{"formula": "TaSnSi6C4Ge4", "sg": "Amm2", "xc": "PET-OMAD-S (machine-learned potential)", "mean atomic volume [Å^3/atom]": 16}
{"formula": "WTiS2Se2", "sg": "P-6m2", "case": "+1.2% biaxial strain in the (0001) plane", "xc": "rev-vdW-DF2", "mean atomic volume [Å^3/atom]": 20}
{"formula": "Sc3Ga3WO12", "sg": "R3", "xc": "r2SCAN", "mean atomic volume [Å^3/atom]": 11}
{"formula": "hcp Ta", "sg": "P63/mmc", "expt.": "Ta (P-421m): volume = 18.34 Å³/atom (diffraction)", "xc": "SevenNet-0 (machine-learned potential)", "mean atomic volume [Å^3/atom]": 19}
{"formula": "La3Ni2S6", "sg": "I4/mmm", "xc": "HSEsol", "mean atomic volume [Å^3/atom]": 21}
{"formula": "InSnO3", "sg": "P-31m", "xc": "HSE06", "mean atomic volume [Å^3/atom]": 17}
{"formula": "Ta2Ni2Zn3", "sg": "C2/m", "xc": "r2SCAN", "mean atomic volume [Å^3/atom]": 14}
{"formula": "MoPt3Si5", "sg": "P3m1", "xc": "r²SCAN+rVV10", "mean atomic volume [Å^3/atom]": 16}
{"formula": "Ti5V2", "sg": "I4/mmm", "xc": "r2SCAN", "mean atomic volume [Å^3/atom]": 16}
{"formula": "lead hafnate (PbHfO3)", "sg": "P4mm", "expt.": "PbHfO3 (Pbam): volume = 14.10 Å³/atom (100 K, diffraction)", "xc": "optB86b-vdW", "mean atomic volume [Å^3/atom]": 14}
{"formula": "TaNi2B4", "sg": "Immm", "case": "at 1.5 GPa", "xc": "r2SCAN", "mean atomic volume [Å^3/atom]": 9}
{"formula": "CH3N3O2S", "sg": "P-1", "expt.": "volume = 11.45 Å³/atom (120 K, diffraction)", "xc": "r²SCAN+D3(BJ)", "mean atomic volume [Å^3/atom]": 11}
{"formula": "PbCdSn2Te4", "sg": "I4/mmm", "xc": "r2SCAN", "mean atomic volume [Å^3/atom]": 32}
{"formula": "Cu6BiSbSe8", "sg": "Amm2", "case": "+3.6% biaxial strain in the (001) plane", "xc": "PBEsol", "mean atomic volume [Å^3/atom]": 23}
{"formula": "Mg2HgZnS4", "sg": "R3m", "case": "R3m order with 30% unlike pairs", "xc": "r2SCAN", "mean atomic volume [Å^3/atom]": 23}
{"formula": "Nb8Ti", "sg": "I4/mmm", "xc": "GFN1-xTB (tight binding)", "remark": "doubtful: the cell isn't fully relaxed", "mean atomic volume [Å^3/atom]": 18}
{"formula": "MnBGe", "sg": "P21/m", "xc": "r2SCAN", "mean atomic volume [Å^3/atom]": 11}
{"formula": "Rh3Al4", "sg": "R-3m", "xc": "MS-PBEl", "mean atomic volume [Å^3/atom]": 15}
{"formula": "TiVInC", "sg": "P63mc", "xc": "HSE03", "mean atomic volume [Å^3/atom]": 14}
{"formula": "NbMoCr3C2", "sg": "Cm", "case": "-1% uniaxial strain along [001]", "xc": "PET-MAD-S 1.6 (machine-learned potential)", "mean atomic volume [Å^3/atom]": 11}
{"formula": "Na2MgIBr3", "sg": "Immm", "case": "at 1.5 GPa", "xc": "HSE06", "mean atomic volume [Å^3/atom]": 31}
{"formula": "TiCuAu", "sg": "P6/mmm", "xc": "PBEsol", "mean atomic volume [Å^3/atom]": 15}
{"formula": "Zr4NiGe", "sg": "P4/mcc", "case": "at 6 GPa", "xc": "PBEsol", "mean atomic volume [Å^3/atom]": 18}
{"formula": "ZrNb2VN4", "sg": "P2/m", "case": "no spin", "xc": "PBEsol", "mean atomic volume [Å^3/atom]": 10}
{"formula": "Nb2Co2GaAs", "sg": "I-42d", "xc": "r2SCAN", "mean atomic volume [Å^3/atom]": 15}
{"formula": "Mg2Ge3", "sg": "Pnnm", "xc": "LDA", "mean atomic volume [Å^3/atom]": 20}
{"formula": "C12H6Se6", "sg": "C2/c", "expt.": "volume = 16.01 Å³/atom (295 K, diffraction)", "xc": "r²SCAN+D3(BJ)-ATM+SOC", "mean atomic volume [Å^3/atom]": 15}
{"formula": "KAc2OsSe6", "sg": "Fm-3m", "xc": "PBEsol", "mean atomic volume [Å^3/atom]": 27}
{"formula": "palladium diselenide (PdSe2)", "sg": "P21/c", "case": "-2% biaxial strain in the (010) plane", "expt.": "unstrained PdSe2 (Pbca): volume = 21.20 Å³/atom (diffraction)", "xc": "r²SCAN+rVV10", "mean atomic volume [Å^3/atom]": 21}
{"formula": "C4H6O2", "sg": "P21/c", "case": "at 1.5 GPa", "expt.": "C4H6O2 (P21/c) at ambient pressure: volume = 8.96 Å³/atom (180 K, diffraction)", "xc": "r²SCAN+D3(BJ)", "remark": "doubtful: the cell isn't fully relaxed", "mean atomic volume [Å^3/atom]": 8}
{"formula": "CuZnS2O8", "sg": "C2/m", "case": "+0.75% biaxial strain in the (001) plane", "xc": "HSE06", "mean atomic volume [Å^3/atom]": 11}
{"formula": "Zr3IrCoNiAl3", "sg": "P-62m", "xc": "PBEsol", "mean atomic volume [Å^3/atom]": 16}